Calculated properties

According to r²SCAN, GeHf<sub>2</sub>Ir (space group No. 38) has a net magnetic moment μ of 0.0 μ_B/atom.
At the r²SCAN level, CrU<sub>2</sub> (space group No. 191) shows a net magnetic moment μ of 0.0 μ_B/atom.
At the r²SCAN level, CoH<sub>2</sub>Ni (space group No. 166) shows a net magnetic moment μ of 0.3 μ_B/atom.
According to GGA-PBE, Cd<sub>2</sub>CrO<sub>4</sub> (space group No. 227) has a net magnetic moment μ of 0.0 μ_B/atom.
At the r²SCAN level, manganese sesquioxide (space group No. 204) shows a net magnetic moment μ of 1.1 μ_B/atom.
According to HSE06, strontium pyroantimonate (space group No. 74) has a net magnetic moment μ of 0.0 μ_B/atom.
According to r²SCAN, ilmenite NiTiO3 (space group R-3) has a net magnetic moment μ of 0.0 μ_B/atom. When NiTiO3 (R-3) is measured, the saturation moment per atom is 0.446 μB (in a saturating field, 1.5 K, pulsed-field magnetisation).
According to r2SCAN+rVV10, sodium hydroxide (space group No. 109) has a net magnetic moment μ of 0.0 μ_B/atom.
According to r2SCAN+U, MoPO4 (space group Pnma) has a net magnetic moment μ of 0.0 μ_B/atom.
At the r²SCAN level, AgBiO<sub>2</sub> (space group No. 15) shows a net magnetic moment μ of 0.0 μ_B/atom.
At the r²SCAN level, Ge<sub>2</sub>MgPr<sub>2</sub> (space group No. 127) (remark: 4f moments left out) shows a net magnetic moment μ of 0.0 μ_B/atom.
According to r²SCAN, Fe<sub>3</sub>Mn<sub>2</sub>Ni<sub>9</sub>P<sub>7</sub> (space group No. 174) (remark: the magnetic order is undecided) has a net magnetic moment μ of 0.4 μ_B/atom.
At the r²SCAN level, barium diuranate (space group No. 141) shows a net magnetic moment μ of 0.0 μ_B/atom.
At the r²SCAN level, Ba8CuS (space group P-3m1) shows a net magnetic moment μ of 0.0 μ_B/atom.
According to r²SCAN, Cr4Se4Cl3F (space group R3m) has a net magnetic moment μ of 0.0 μ_B/atom.
According to r²SCAN, K2CrI4 (space group I4/mmm) has a net magnetic moment μ of 0.0 μ_B/atom.
According to GGA-PBE, NbO<sub>5</sub>Ta (space group No. 2) has a net magnetic moment μ of 0.0 μ_B/atom.
At the GGA-PBE level, As<sub>3</sub>Cd<sub>4</sub>Na (space group No. 166) shows a net magnetic moment μ of 0.0 μ_B/atom.
According to r2SCAN+U, AuMn<sub>3</sub>O<sub>6</sub> (space group No. 10) has a net magnetic moment μ of 1.0 μ_B/atom.
At the r²SCAN level, KTcCl4 (space group Cm) (remark: the magnetic order is undecided) shows a net magnetic moment μ of 0.0 μ_B/atom.
According to HSEsol, Ge<sub>2</sub>Te<sub>3</sub>Tl (space group No. 12) has a net magnetic moment μ of 0.0 μ_B/atom.
According to r²SCAN, N<sub>12</sub>Nb<sub>5</sub>Ta<sub>3</sub> (space group No. 6) has a net magnetic moment μ of 0.0 μ_B/atom.
According to r²SCAN, As<sub>2</sub>BiSr (space group No. 12) has a net magnetic moment μ of 0.0 μ_B/atom.
At the r2SCAN+U+rVV10 level, CoCrBr4 (space group P21212) shows a net magnetic moment μ of 0.0 μ_B/atom.
According to r2SCAN+rVV10, scandium bromide (space group No. 148) has a net magnetic moment μ of 0.0 μ_B/atom.
At the r²SCAN level, monoclinic EuSr3N2Cl2 (space group Cm) shows a net magnetic moment μ of 0.9 μ_B/atom.
According to r2SCAN+rVV10, Br<sub>7</sub>MoTc (space group No. 38) has a net magnetic moment μ of 0.0 μ_B/atom.
At the GGA-PBE level, As<sub>2</sub>CrMn (space group No. 31) shows a net magnetic moment μ of 1.0 μ_B/atom.
At the r2SCAN+rVV10 level, CaKP (space group No. 216) shows a net magnetic moment μ of 0.0 μ_B/atom.
At the GGA-PBE level, YTaWB6 (space group P6mm) shows a net magnetic moment μ of 0.0 μ_B/atom.
According to r2SCAN+U, Cs2Co2O5 (space group Cm) has a net magnetic moment μ of 0.0 μ_B/atom.
According to r2SCAN+rVV10, AsNa<sub>2</sub>Rh<sub>3</sub> (space group No. 166) (remark: the magnetic order is undecided) has a net magnetic moment μ of 0.0 μ_B/atom.